First-principles data

compound, symmetry, system, functional, mean atomic volume [Å³/atom], experiment
InGa3N4, Pm, -, GFN1-xTB (tight binding), 13.9, -
C40 TaSi2, P6222, -, GGA-PBEsol, 14.4, volume 14.47 Å³/atom (diffraction)
PbSi₇ (lead silicide), Cm, -, PET-OMAD-S (machine-learned potential), 22.0, -
intermetallic MnFeNi₆, P4/mmm, under biaxial strain of +1.5% in the (100) plane, GGA-PBE, 11.4, -